Compound & Space group & Functional & Result & observed \\
\hline
hexagonal CdAl6B10 & P-6m2, hexagonal & DFT (r2SCAN) & computed band gap 0.0 eV & - \\
monoclinic Zn4Be3H4Te5 & C2, monoclinic & r2SCAN+rVV10 & shear modulus G 28 GPa; elastic modulus 69 GPa & - \\
tetragonal Ti2Ga5Ge & P-4m2, tetragonal & DFT (r2SCAN) & magnetization M 0.0 μB/atom & - \\
cubic Laves phase LuCo2 & Fd-3m & DFT (r2SCAN) & magnetization M 0.7 μB/atom & - \\
Mn7Al6B28 & P6/m & DFT (r2SCAN) & enthalpy of formation -0.2 eV/atom & - \\
rhombohedral YThN2 & R-3m, rhombohedral & DFT (r2SCAN) & shear modulus G 101 GPa; elastic modulus 254 GPa & - \\
monoclinic CuP15 & P21/c, monoclinic & HSEsol & computed band gap 1.8 eV & - \\
Ba15SrThSn15O48 & P1 & B3LYP & density ρ 6.94 g/cm³ & - \\
MgNb3C3 & I4132 & DFT (r2SCAN) & cell volume per atom 13 Å³/atom & - \\
trigonal NaHf4B6Bi2 & P-3m1, trigonal & DFT (r2SCAN) & density ρ 10.57 g/cm³; energy relative to the most stable decomposition products 108 meV/atom; cohesive energy 5.98 eV/atom; Fermi-level density of states 0.25 per eV per atom & - \\
monoclinic KNaB2Te2O10 & C2, monoclinic & DFT (r2SCAN) & cell volume per atom 11 Å³/atom & - \\
hexagonal La3WO6Cl3 & P63/m, hexagonal & hybrid DFT (HSE06) & computed direct gap E_g^dir 4.54 eV & optical gap = 3.84 eV (powder, diffuse reflectance) \\